At the r2SCAN+rVV10 level, triclinic Cl3 Cs1 Pb1 (P-1, no. 2) shows a volume of 34 Å³ per atom. In the lab, Cl3 Cs1 Pb1 (Pm-3m) shows a volume of 35.22 Å³/atom (diffraction). At the r2SCAN+rVV10 level, monoclinic Ca1 K2 Se4 Zr1 (C2/c, no. 15) shows a volume of 28 Å³ per atom. At the r2SCAN+D3 level, trigonal Al5 C6 Y3 (P3m1, no. 156) shows a volume of 13 Å³ per atom. At the r2SCAN level, orthorhombic In1 Nb3 O6 (Immm, no. 71) shows a volume of 13 Å³ per atom. At the r2SCAN level, tetragonal Cu1 K2 Li1 Se2 (P-4m2, no. 115) shows a volume of 23 Å³ per atom. According to r2SCAN+U, K2CoTiO4 (C2/m) has a volume of 13 Å³ per atom. At the r2SCAN+U level, monoclinic Cu2 F12 K3 Mn2 (P2, no. 3) shows a volume of 14 Å³ per atom. At the r2SCAN level, tetragonal Hf1 Li2 Mg1 O4 (I-4m2, no. 119) shows a volume of 10 Å³ per atom. At the r2SCAN level, MgBe2O3 (P3m1) shows a volume of 8 Å³ per atom. At the r2SCAN level, monoclinic Bi1 Fe1 O3 (Cm, no. 8) shows a volume of 14 Å³ per atom. In experiments on Bi1 Fe1 O3 (R3c), the volume is 12.46 Å³/atom (298 K, diffraction). At the r2SCAN level, tetragonal Be1 O4 Se1 (I-4, no. 82) shows a volume of 13 Å³ per atom. According to PBE, hexagonal Be1 N1 Na1 (P63/mmc, no. 194) has a volume of 10 Å³ per atom. At the r2SCAN level, trigonal B1 Be2 F2 K1 O3 (P321, no. 150) shows a volume of 12 Å³ per atom. As measured, B1 Be2 F2 K1 O3 (R-3c) has a volume of 11.75 Å³/atom (291 K, diffraction). According to PBE, pyrite-type MgSe2 has a volume of 23 Å³ per atom. According to r2SCAN, CsPa(BO3)2 (I41/amd) (no spin) has a volume of 18 Å³ per atom. According to r2SCANh, orthorhombic B1 Be1 Li1 N2 (Cccm, no. 66) has a volume of 10 Å³ per atom. According to optB86b-vdW, tetragonal Bi1 Br1 O2 Sr1 (I4mm, no. 107) has a volume of 21 Å³ per atom. In experiments on Bi1 Br1 O2 Sr1 (Cmcm), the volume is 20.88 Å³/atom (diffraction). According to r2SCAN, rhombohedral Ca2 Pd3 Zn14 (R-3m, no. 166) has a volume of 16 Å³ per atom. According to r2SCAN, trigonal Ba3 C2 Te2 (P-3m1, no. 164) has a volume of 35 Å³ per atom. According to r2SCAN+rVV10, orthorhombic Br3 Li1 Tl2 (Cmcm, no. 63) has a volume of 30 Å³ per atom. According to r2SCAN, orthorhombic Ca2 Li1 N2 Rh1 (Pmmm, no. 47) has a volume of 16 Å³ per atom. At the r2SCAN level, cubic Ba1 O6 Ra2 W1 (Fm-3m, no. 225) shows a volume of 18 Å³ per atom. According to PBE, orthorhombic Lu1 Pd2 Th1 (Amm2, no. 38) has a volume of 23 Å³ per atom. According to r2SCAN, Sr3Ni3MoF24 (R3m) (no spin) has a volume of 17 Å³ per atom.